Task: estimate the DFT-HSE06 result for an In atom occupying a Sn lattice site (InSn) (site 2 of 3) in SnWO$_{5}$ (#8) (site fraction 1/6).
Answer: calculated gap between the highest occupied and lowest unoccupied levels 2.009 eV, total spin moment m$_{s}$ of the cell 1 μ_B and maximum site-projected spin moment 0.856 μ_B

Task: estimate the DFT-HSE06 result for a (100)-oriented SnSi$_{2}$ surface (#12) (H-passivated thin film, t = 12.3 Å).
Answer: calculated lowest direct band-gap energy E$_{dir}$ 1.235 eV

Q: What does HSE06@PBE give for lanthanum lutetium oxide (#156)?
A: The calculated E$_{g}$ is 6.05 eV.
In the lab, LaLuO3 (Pnma) shows an optical gap of 5.6 eV (at an unstated temperature, on a single crystal).

Q: What does SCAN give for a (010)-oriented B$_{3}$SbAs$_{2}$ surface (#44) (thickness t = 10.5 Å)?
A: The conduction band minimum below the vacuum level is 4.67 eV.

Q: What does DFT-PBE give for NaLi7O4 (P-43m)?
A: The highest Gamma-point phonon wavenumber of the calculated cell is 653.6 cm-1 and the mixing enthalpy with respect to Fm$\bar{3}$m Li$_{2}$O and Fm$\bar{3}$m Na$_{2}$O is 64.34 meV atom⁻¹.

Q: What does DFT-PBE give for rock salt lithium iodide?
A: The static k value is 21.3.
When LiI (Fm-3m) is measured, the static permittivity is 16.85.

Task: estimate the DFT-PBE result for B substituting for Si in β-Si3N4 (P63/m) (1 in 12) (remark: doubtful).
Answer: total spin moment m$_{s}$ of the cell 0.376 μ_B and maximum site-projected spin moment 0.150 μ_B

Q: What does PBE+D3(BJ) give for a 2D form of SnBeS$_{2}$ (#8) (1-layer)?
A: The cleaving energy is 0.40 J m-2.

Task: estimate the DFT-PBEsol result for a (010)-oriented InGaAlSb$_{3}$ surface (#44) (thickness t = 6.7 Å) (remark: doubtful).
Answer: WF 4.66 eV

Q: What does PET-OMAD-S (machine-learned potential) give for orthorhombic molybdenum digermanide?
A: The atomic volume is 15.4 Å^3/atom.
Experimentally, it has a volume of 15.65 Å³/atom (diffraction).

Task: estimate the DFT-PBEsol result for PbSi3C4 (P3m1) (remark: without LO-TO splitting).
Answer: highest phonon wavenumber at q = 0 (without LO–TO splitting) 902 cm-1

Q: What does DFT-PBE give for a neutral Bi-on-Na antisite (BiNa) in NaBiH$_{6}$ (#148) (32-atom supercell at -1.5% equibiaxial strain parallel to (0001), pure elements as reservoirs) (remark: doubtful)?
A: The formation enthalpy is 0.73 eV.

Task: estimate the DFT-r2SCAN result for the (010) surface of Zn2SiO4 (Pbam) (4.7 Å film).
Answer: calculated lowest direct band-gap energy E$_{dir}$ 2.172 eV
In the lab, bulk Zn2SiO4 (willemite, R-3) shows a band gap of 5.4 eV.

Q: What does SevenNet-l3i5 (machine-learned potential) give for a Sn atom occupying a Pb lattice site (SnPb) in B1 lead sulfide (site fraction 1/16)?
A: The energy of substitution is 0.30 eV.

Q: What does DFT-PBEsol give for Sn$_{2}$P$_{2}$IBr (#8) (remark: doubtful)?
A: The harmonic mean of the directional hole effective masses is 0.587 m₀.

Q: What does PET-MAD-S 1.6+D3(BJ) (machine-learned potential) give for Ga2Te2ClI (P2/m)?
A: The heat of formation is -0.75 eV per atom.

Q: What does DFT-PBE give for a neutral S vacancy (VS) in CuRh$_{2}$S$_{4}$ (#141) (28-atom simulation cell, with respect to the elemental phases)?
A: The formation enthalpy is 1.68 eV.

Task: estimate the DFT-PBE result for a Bi atom occupying a Hf lattice site (BiHf) in HZO (#115) (dopant: Bi, 12.5%).
Answer: total spin moment m$_{s}$ of the cell 1 μ_B and maximum site-projected spin moment 0.212 μ_B

Q: What does DFT-PBEsol give for HfZr$_{2}$S$_{6}$ (#164)?
A: The calculated E$_{g}$ is 0.00 eV.

Task: estimate the DFT-PBEsol result for SrCaMg$_{2}$O$_{8}$ (#2).
Answer: bulk modulus B$_{0}$ 109 GPa

Q: What does RPBE give for a (11$\bar{2}$0)-oriented sodium ferrite surface (#166) (thickness t = 4.3 Å)?
A: The conduction band minimum below the vacuum level is 2.98 eV.

Task: estimate the DFT-PBEsol result for alpha-quartz silica (#154).
Answer: unit-cell edge length a 4.958 Å and cell parameter along the c axis 5.452 Å
Measurements on it find a = 4.903, c = 5.393 Å (quartz).

Task: estimate the revPBE+D3(BJ) result for InGaPAs (#160) (remark: doubtful: it includes the strain energy of another functional's geometry).
Answer: heat of formation -0.21 eV per atom

Q: What does DFT-PBE give for a Pb atom occupying an In lattice site (PbIn) in InGa$_{2}$AlO$_{6}$ (#146) (site fraction 1/4) (remark: doubtful: it includes the strain energy of another functional's geometry)?
A: The energy of substitution is 2.55 eV.

Task: estimate the PET-OMat-S (machine-learned potential) result for Y$_{2}$PN (#123).
Answer: bulk modulus B$_{0}$ 108 GPa

Task: estimate the DFT-r2SCAN result for S substituting for N (next to 3 Mo and 3 Nb) in NbMo3C2N2 (P3m1) (under +1.2% of biaxial strain in the (0001) plane, 1 in 8).
Answer: electronic density of states near the Fermi level (within about 0.4 eV) 0.284 states/eV per atom

Q: What does DFT-PBE give for substitutional Al (AlSn) in white tin (tin) (dopant: Al, 12.5%)?
A: The unit-cell edge length a is 5.860 Å, the cell parameter along the c axis is 3.164 Å, the average distance from the impurity site to the 6 nearest atoms is 2.966 Å and the atomic volume change ΔΩ/Ω$_{0}$ is -4.333 %.

Q: What does DFT-PBEsol give for a Si atom occupying a P lattice site (SiP) (site 2 of 2) in Ga$_{8}$P$_{7}$As (#216) (dopant: Si, 7.14%) (remark: doubtful)?
A: The total spin moment m$_{s}$ of the cell is 0.002 μ_B and the maximum site-projected spin moment is 0.000 μ_B.

Q: What does DFT-PBE give for B2 ScCu (#221)?
A: The unit-cell edge length a is 3.258 Å, the density is 5.209 g/cc, the average nearest-neighbor distance is 2.822 Å and the average distance d$_{avg}$ from Cu to the 8 nearest atoms is 2.822 Å.
Experiment gives it a = 3.256 Å (diffraction).

Q: What does r2SCAN+rVV10 give for a neutral interstitial H atom (H$_\text{i}$) in Cu3Au-type VIr$_{3}$ (in the vanadium-rich limit, using a cell of 32 atoms)?
A: The formation enthalpy is 0.65 eV.

Task: estimate the DFT-PBEsol result for a neutral Lu vacancy in LuAu2In (Fm-3m) (32-atom cell).
Answer: electronic density of states near the Fermi level (within about 0.4 eV) 0.396 states/eV per atom

Task: estimate the PET-OMat-S (machine-learned potential) result for a (001)-oriented α-tantalum surface (thickness t = 13.3 Å).
Answer: surface formation energy 2.50 J m-2
Experiment gives Ta (Im-3m) a mean surface energy of 2.5 J/m² (solid-vapor, at the melting point).